DFT results

## sillimanite (Al2SiO5) [Pnma]
DFT-LDA results
theoretical lowest direct band-gap energy E_dir: 5.258 eV
lab value: band gap = 9.1 eV (single crystal, XPS valence edge plus core-level electron energy loss onset)

## galena (PbS) [Fm-3m], +2.25% biaxial strain in the (001) plane
GW (G₀W₀@PBE) results
theoretical lowest direct band-gap energy E_dir: 0.911 eV
lab value: unstrained PbS (rocksalt, Fm-3m): smallest direct gap = 0.41 eV (300 K, direct)

## rocksalt NaCl [Fm-3m]
HSE06 hybrid DFT results
theoretical lowest direct band-gap energy E_dir: 6.567 eV
lab value: band gap = 8.81 eV

## ordered Hf0.25Ti0.75O2 [C2/m]
GW (G₀W₀@PBE) results
theoretical lowest direct band-gap energy E_dir: 3.324 eV